| crystal | space group | system | theory | remark | result | observed |
|---|---|---|---|---|---|---|
| CdSc8Hf3Zr4N16 | R3m | - | DFT (r2SCAN) | - | polarization-dependent reflectance difference (633 nm) 3 points; a* minus b* in the CIE L*a*b* colour space 58 | - |
| RbLiSi2Te3 | R3c, No. 161 | - | PBEsol, harmonic | - | softest optical mode frequency at q = 0 in GGA-PBEsol (negative if unstable) -11 1/cm; highest Γ-point phonon frequency without LO-TO splitting (PBEsol) 342 1/cm; lowest phonon frequency at cell-doubling q-points (PBEsol, negative if imaginary) -20 1/cm; largest imaginary phonon frequency from PBEsol (shown as negative, 0 if none) -20 1/cm; maximum phonon frequency (PBEsol) 343 1/cm | - |
| Ti2SnO6 | C2/c | gap: HSE06, wavelength: 2000, thickness: 500 | r2SCAN with independent particles and HSE06's gap, at long wavelengths | - | independent-particle refractive index in the long-wavelength limit 2.21; independent-particle birefringence Δn in the long-wavelength limit 0.071 | - |
| Nb6AlSb | Pm-3, No. 200 | (111)-oriented surface | DFT (PBEsol) | - | electron work function 3.78 eV | - |
| ordered K0.5Li0.5O | P63/mmc, No. 194 | (10-11)-oriented surface | DFT (r2SCAN) | - | γ_surf 0.25 J/m^2 | - |
| K6Cu5O6 | Cmmm, No. 65 | - | r2SCAN+U | the magnetic order is undecided | maximum local moment m_max 0.34 μ_B; magnetic polarization J 0.03 T; absolute spin polarisation at the Fermi level 74 %; E(lowest non-FM order) − E(FM) 0.0 meV per magnetic atom | - |
| NaLiYScSeS3 | R3m, No. 160 | - | DFT (r2SCAN) | - | net spin moment 0.00 μ_B/atom | - |
| Pt6AlSn | Fm-3m | (111) surface | DFT (r2SCAN) | - | γ_surf 1.61 J/m^2 | - |
| YNb2N4 | Cmcm, No. 63 | (110)-oriented surface | DFT (r2SCAN) | - | γ_surf 1.52 J/m^2 | - |
| Zr2B2N | R-3m, No. 166 | - | DFT (r2SCAN) | - | formation enthalpy -1.37 eV per atom | - |
| PtSnO4 | P-421m, No. 113 | (201)-oriented surface | DFT (r2SCAN) | - | γ_surf 1.91 J/m^2 | - |
| CaLaPt | P4/mmm, No. 123 | - | Ziman's formula (on r2SCAN's electron-phonon coupling, with PBEsol's spin-orbit correction) | - | (1/ρ)(dρ/dT) of the phonon-limited resistivity at 300 K in r2SCAN with any SOC correction 0.343 % per K | - |
| zinc metagermanate ilmenite | - | - | DFT (r2SCAN) | - | formation enthalpy -1.76 eV per atom | - |
| tetragonal PbVO3 | - | - | r2SCAN+U | - | V/N 13.7 Å3/atom | volume 13.53 Å³/atom (300 K, diffraction) |
| Li4VO4F | Cc, No. 9 | - | DFT (r2SCAN) | - | high-frequency dielectric constant ε_∞ (r2SCAN) 2.72 | - |
| KTaO2 | P63/mmc, No. 194 | - | DFT (r2SCAN) | - | V/N 12.5 Å3/atom | - |
| η-AuSn4 | Ccce, No. 68 | - | DFT (PBEsol) | - | elastic shear modulus 13 GPa; Young's modulus 36 GPa | AuSn4 (phase not stated): Young's modulus 71.1 GPa (polycrystal, resonance) |
| ilmenite-type lithium metaarsenate | - | - | hybrid DFT (HSE06) | - | computed minimum vertical gap between the valence and conduction bands 6.23 eV; calculated density 4.53 g/cc; decomposition energy ΔE_d (compound minus competing phases) -23 meV/atom | LiAsO3 (C2/c): density 3.66 g/cm³ (single crystal, pycnometry) |
| BeGa2GeN4 | I-42m | temperature: 300 | DFT (r2SCAN) | - | lattice thermal conductivity along the c axis at 300 K (BTE, r2SCAN) 84.35 W/(m K); increase in κ_L from natural abundance to isotopically pure at 300 K in r2SCAN 15.4 % | - |
| Mg4Se3S | P-43m | - | hybrid DFT (HSE06) | - | computed band gap 3.72 eV | - |
| PbSnGeTe3 | Cm | - | r2SCAN+rVV10 | - | calculated density 6.88 g/cc; decomposition energy ΔE_d (compound minus competing phases) 30 meV/atom; E_coh per atom 3.27 eV per atom | - |
| ZnMn3Al8O16 | P-4m2, No. 115 | - | r2SCAN+U | - | V/N 9.8 Å3/atom | - |
| CsSr2I4Cl | Cmcm, No. 63 | temperature: 300 | Boltzmann equation in PET-MAD, on a structure that the potential relaxed and DFT didn't | - | relative coherence contribution to the lattice thermal conductivity at 300 K (BTE, machine-learned potential) 17.50 %; relative weight of the four-phonon channel in the scattering of phonons that carry heat, from MLIP-based Boltzmann transport at 300 K 16.9 %; phonon mean free path at 50% cumulative lattice thermal conductivity at 300 K (BTE, machine-learning potential) 8.1 nm; 300 K lattice thermal conductivity (LTC) along a from the Peierls–Boltzmann equation using a machine-learned potential 0.75 W/(m K); κ_lat along the b axis at 300 K from the phonon Boltzmann equation with a machine-learned potential 0.29 W/(m K); lattice thermal conductivity along [001] at 300 K obtained by solving the BTE with MLIP force constants 0.46 W/(m K) | - |
| In2GeTe | I-42d, No. 122 | - | HSE06+D3 | - | computed minimum vertical gap between the valence and conduction bands 0.65 eV; computed E_g^SOC 0.47 eV; calculated density 5.71 g/cc; decomposition energy ΔE_d (compound minus competing phases) 47 meV/atom | - |